First-principles data

1. rhombohedral Al4Ir (space group R-3m, No. 166): r2SCAN+rVV10 cell volume per atom 15.2 Å³/atom
2. ScVB4 (space group P6/mmm): PBEsol resistivity–mean free path product in the basal plane 13.60 10⁻¹⁶ Ω m², ρ_0 × λ (∥ c) 32.12 10⁻¹⁶ Ω m², Poisson's ratio (Hill) 0.121, polycrystalline longitudinal sound velocity 11.34 km/s, transverse acoustic velocity v_T in polycrystalline form 7.442 km/s, elastic Debye temperature θ_D 1184 K
3. tetragonal CrNbN (space group P4/nmm, No. 129): SCAN cell volume per atom 11.2 Å³/atom; vs experiment: volume = 11.36 Å³/atom (diffraction)
4. Fe3Ge (space group Pm-3m): BEEF-vdW total magnetic moment per atom 1.65 μB/atom; vs experiment: saturation moment per atom = 1.65 μB (cubic)
5. cubic Ni3W (space group Pm-3m, No. 221): rev-vdW-DF2 total magnetic moment per atom 0.43 μB/atom
6. orthorhombic PtPd5Ta4 (space group Cmmm, No. 65): r2SCAN lowest Γ-point phonon frequency excluding acoustic modes (imaginary reported as negative) 78.18 cm^-1
7. cubic InAuLaCa (space group F-43m, No. 216): PBEsol near-Fermi-level density of states (DOS, window half-width ≈ 0.2 eV) 0.625 states/eV per atom, ⟨v_F⟩ 4.919 10⁵ m/s, VRH shear modulus G 19.39 GPa, E_Hill 52.22 GPa, elastic stiffness coefficient c11 71.10 GPa, elastic stiffness coefficient c12 49.59 GPa
8. monoclinic B3AlN3As (space group Cm, No. 8): MACE-MPA-0 (machine-learned potential) lowest Γ-point phonon frequency excluding acoustic modes (imaginary reported as negative) 184.9 cm^-1